DFT results

Mn1 O3 Si1 [C2/c, monoclinic] by r2SCAN+U → volume 11.6 A^3/atom [expt.: Mn1 O3 Si1 (P-1): volume = 11.50 Å³/atom (diffraction)]
Nb1 Zn6 Zr1 [Fm-3m, cubic] by r2SCAN meta-GGA → volume 15.6 A^3/atom